According to r2SCAN+rVV10, NaGeCl3 (P212121) has a volume of 25.0 Å³ per atom.
At the r2SCAN+U level, MgMoO<sub>6</sub>Se (R-3, #148) shows a volume of 13.9 Å³ per atom.
According to r²SCAN, chromium sulfide (Cr<sub>2</sub>S<sub>3</sub>) (Pnma, #62) has a volume of 18.1 Å³ per atom.
At the PBE level, chalcopyrite MnSiP<sub>2</sub> shows a volume of 19.2 Å³ per atom.
At the r²SCAN level, sodium platinum oxide (NaPt<sub>3</sub>O<sub>6</sub>) (Cmmm, #65) shows a volume of 11.6 Å³ per atom.
At the r2SCAN+D4 level, TiCCl4F4 (P-1) shows a volume of 19.8 Å³ per atom.
According to r2SCAN+rVV10, spinel ZnCr2S4 (Fd-3m) has a volume of 17.7 Å³ per atom. Experimentally, it has a volume of 17.78 Å³/atom (diffraction).
According to r²SCAN, Cs2CdGeTe4 (I-42m) has a volume of 39.5 Å³ per atom.
At the r²SCAN level, Ca<sub>2</sub>SrAsN (Pnma, #62) shows a volume of 23.0 Å³ per atom.
According to optB86b-vdW, ThNF (R-3m, #166) has a volume of 15.7 Å³ per atom.
According to r2SCAN+rVV10, CsTlO2 (R-3m) has a volume of 18.1 Å³ per atom.
According to HSE06, SiO<sub>2</sub> (Imma, #74) has a volume of 18.5 Å³ per atom. As measured, SiO2 (P3221) has a volume of 12.55 Å³/atom (diffraction).
At the r²SCAN level, cubic MoBaO<sub>3</sub> shows a volume of 13.3 Å³ per atom.
At the r²SCAN level, cubic AlLiK<sub>2</sub>F<sub>6</sub> shows a volume of 11.9 Å³ per atom. In experiments on it, the volume is 12.06 Å³/atom (diffraction).
At the LAK level, hexagonal diamond Si shows a volume of 20.4 Å³ per atom. In experiments on Si (Fd-3m), the volume is 20.02 Å³/atom (298 K, diffraction).
At the r²SCAN level, protactinium germanide (Pa<sub>3</sub>Ge) (Pm-3m, #221) shows a volume of 22.4 Å³ per atom.
At the HSE06 level, B<sub>2</sub>O<sub>3</sub> (Fmm2, #42) shows a volume of 12.1 Å³ per atom. Measurements on B2O3 (P3121) find a volume of 9.05 Å³/atom (diffraction).
At the PBE level, LiTiPd2Sb2 (I-42d) shows a volume of 20.1 Å³ per atom.
At the PBE level, chromium uranium nitride (CrU<sub>2</sub>N<sub>3</sub>) (Immm, #71) shows a volume of 12.5 Å³ per atom.
According to PBE, intermetallic Gd<sub>2</sub>ZnIn (Fm-3m, #225) has a volume of 25.8 Å³ per atom.
According to r2SCAN+rVV10, V2Te2I (P3m1) has a volume of 27.7 Å³ per atom.
According to r²SCAN, intermetallic LaAu<sub>2</sub> (P-62m, #189) (nonmagnetic calculation) has a volume of 23.8 Å³ per atom.
At the PBE level, manganese tantalum tungsten oxide (MnTaWO<sub>6</sub>) (P4<sub>2</sub>nm, #102) shows a volume of 11.6 Å³ per atom.
According to r²SCAN, copper gallium aluminum oxide (Cu<sub>3</sub>Ga<sub>4</sub>AlO<sub>12</sub>) (Cm, #8) has a volume of 10.2 Å³ per atom.